## PtB [P-3m1]
MS0 results
average volume per atom: 11 Å³ per atom
expt.: PtB (P63/mmc): volume = 9.91 Å³/atom (diffraction)

## Ti<sub>2</sub>MoGa [P4/mmm]
PET-OMat-S (machine-learned potential) results
average volume per atom: 16 Å³ per atom

## HgCd4SeTe4 [R3m]
r2SCAN results
average volume per atom: 34 Å³ per atom

## Ta<sub>2</sub>Nb<sub>3</sub>Bi [Amm2]
SevenNet-l3i5 (machine-learned potential) results
remark: doubtful: it relaxed to a cell whose proportions differ from the given one's by over 8%
average volume per atom: 19 Å³ per atom

## Au<sub>2</sub>Cd<sub>3</sub> [P-3m1]
HSE06 results
average volume per atom: 21 Å³ per atom

## InSn [P4/mmm]
optB88-vdW results
average volume per atom: 28 Å³ per atom

## BaSrMg4 [F-43m]
MACE-MPA-0 (machine-learned potential) results
average volume per atom: 33 Å³ per atom

## ScSbSe [P4/nmm], +4.5% [001] uniaxial strain
MACE-MPA-0 (machine-learned potential) results
average volume per atom: 25 Å³ per atom

## Ni<sub>2</sub>CuAl [P4/mmm]
LAK results
average volume per atom: 12 Å³ per atom

## CuAlSe2 [P42/m], +2.25% biaxial strain in the (001) plane
r2SCANh results
average volume per atom: 28 Å³ per atom
expt.: unstrained CuAlSe2 (I-42d): volume = 21.54 Å³/atom (diffraction)

## Cd<sub>5</sub>HgS<sub>4</sub>Te<sub>2</sub> [P3m1]
r2SCAN results
average volume per atom: 29 Å³ per atom

## Ta3Nb5Au2 [Amm2]
HSE06 results
average volume per atom: 18 Å³ per atom